{"formula": "La2Ru3RhSi4", "sg": "P-4m2", "xc": "r²SCAN", "mean Bader charge (La) [e]": 1.60, "mean Bader charge (Ru) [e]": -1.00, "mean Bader charge (Rh) [e]": -1.04, "mean Bader charge (Si) [e]": 0.21}
{"formula": "Th₂Tl", "sg": "I4/mcm, no. 140", "xc": "r²SCAN", "field gradient Vzz (Th) [×10²¹ V/m²]": -33.3, "field gradient's asymmetry (Th)": 0.90, "quadrupole coupling size (Th) [MHz]": 2507, "highest NQR line (Th) [MHz]": 674, "field gradient Vzz (Tl) [×10²¹ V/m²]": 33.3, "field gradient's asymmetry (Tl)": 0.00}
{"formula": "Sc₂CrAgC", "sg": "P4/mmm, no. 123", "xc": "r²SCAN", "plasma frequency [eV]": 3.09, "rms Fermi velocity [×10⁵ m/s]": 3.98, "resistivity times mean free path [×10⁻¹⁶ Ω m²]": 22.4, "lowest plasma frequency [eV]": 2.64, "highest plasma frequency [eV]": 3.82, "resistivity times mean free path along best axis [×10⁻¹⁶ Ω m²]": 14.7}
{"formula": "TiGaAl₄", "sg": "Cmc2₁, no. 36", "xc": "r²SCAN", "resistivity times mean free path along worst axis [×10⁻¹⁶ Ω m²]": 19.8}
{"formula": "LiAgIn2I4", "sg": "P2/m", "xc": "r2SCAN+rVV10", "nearest neighbours (Li–I) [Å]": 3.03, "nearest neighbours (Ag–I) [Å]": 3.05, "nearest neighbours (In–I) [Å]": 3.42}
{"formula": "BaPO3F", "sg": "P21/c", "xc": "r²SCAN", "bulk over shear modulus": 2.28, "longitudinal sound speed [km/s]": 4.44, "transverse sound speed [km/s]": 2.34, "mean sound speed [km/s]": 2.61, "Debye temperature [K]": 316, "minimum lattice thermal conductivity [W/(m K)]": 0.83}
{"formula": "Ba₃Pd₄Zn₂In₂", "sg": "P3̄m1, no. 164", "xc": "r²SCAN", "absorption of a small sphere in water (400 to 700 nm) [μm²/μm³]": 26, "absorption of a small sphere in water (700 to 1350 nm) [μm²/μm³]": 6.4}
{"formula": "PtCuAl", "sg": "Fdd2, no. 43", "xc": "r²SCAN", "width of hyperbolic range [eV]": 0.13, "mean interband ε2 from 800 to 2500 nm": 30}
{"formula": "CsLiSO₄", "sg": "Pnma, no. 62", "xc": "r²SCAN", "mean Bader charge (Cs) [e]": 0.91, "mean Bader charge (Li) [e]": 0.91, "mean Bader charge (S) [e]": 4.10, "mean Bader charge (O) [e]": -1.48}
{"formula": "CuMnOSe", "sg": "P4/nmm", "xc": "r²SCAN", "net moment [μB per atom]": 0.00}
{"formula": "Li₃Pd", "sg": "Fm3̄m, no. 225", "xc": "r²SCAN", "volume [Å³ per atom]": 14.5, "experiment": "volume = 14.80 Å³/atom (diffraction)"}
{"formula": "K₂CeNpN₄", "sg": "P2/m, no. 10", "xc": "r²SCAN", "distance to the next valence band of its spin [eV]": 0.24}